Simulation summary

| Compound | Symmetry | Case | Theory | Remark | Result | observed |
|---|---|---|---|---|---|---|
| Sn2S2SeTe | #156 | -2% biaxial strain in the (0001) plane, indexed on the ordered cell | PBE+D3(BJ) | - | lattice constant a 3.715 Å; lattice constant c 12.37 Å | - |
| ScGaO3 | #12 | N at the O position (next to 1 Ga and 2 Sc), 16.7% N doping | PBEsol | - | net spin moment of the cell 1 μB; largest spin moment on one atom 0.541 μB | - |
| CdBr2 | - | Au substituting for Cd in a sheet, 1 in 12 | PET-OMat-S (machine-learned potential) | - | substitution energy 2.6 eV | - |
| Zn3Al5 | P2/m | Mg substituting for Zn (next to 9 Al and 3 Zn), 16.7% Mg | r2SCAN | - | density of states within about 0.4 eV of the Fermi level 0.320 states/eV per atom | - |
| Hf3Zr3CN5 | #157 | - | PBEsol | - | density of states within about 0.4 eV of the Fermi level 0.258 states/eV per atom; energy of mixing from HfZrN2 and HfZrC2 in the P-6m2 structure -2.913 meV/atom | - |
| Na2ZnHfO4 | #12 | La at the Hf position, 25% La doping | LDA | doubtful | net spin moment of the cell 0.336 μB; largest spin moment on one atom 0.055 μB | - |
| SrZn2Sb2 | #164 | (11-20) facet, slab thickness = 4.5 Å | r2SCAN | - | electron affinity 2.9 eV | - |
| NaAlSi | #129 | neutral interstitial H atom, biaxially strained by +0.75% in the (001) plane, cell of 24 atoms | SCAN | - | density of states within about 0.4 eV of the Fermi level 0.140 states/eV per atom | - |
| rock-salt YBi | Fm-3m | (110) surface, 6.6 Å film | r2SCAN | - | calculated band gap 0.0 eV | bulk YBi (Fm-3m): band gap = 0 eV (metallic, no gap) |
| HfNiGeSi | #11 | - | PBEsol | - | lattice constant a 5.517 Å; lattice constant b 3.673 Å; lattice constant c 6.402 Å; density 8.650 g/cm³; mean distance to the nearest neighbour 2.421 Å; β of the conventional cell 90.02 ° | - |
| ZrSiC2 | P63mc | (10-10) surface, 14.3 Å film | HSE06@PBE | - | electron affinity 2.8 eV | - |
| ordered WS0.5Se1.5 | #12 | ultrathin sheet, 2-layer | r2SCAN+D3(BJ) | - | hole mass (harmonic mean over directions) 1.210 m_e | - |
| SiTe2 | - | In at the Si position in a sheet, 14.3% In doping | PBE | - | density of states within about 0.4 eV of the Fermi level 0.488 states/eV per atom | - |
| MgGaAlO4 | #74 | - | HSE06@PBE | - | calculated widest gap near the Fermi level 5.699 eV; calculated gap between filled and empty levels 5.699 eV | - |
| GaSe | - | sheet | LDA | - | ionization energy 5.9 eV | - |
| WMoSeTe3 | #11 | ultrathin sheet, 2-layer | rev-vdW-DF2 | - | calculated band gap 1.0 eV | - |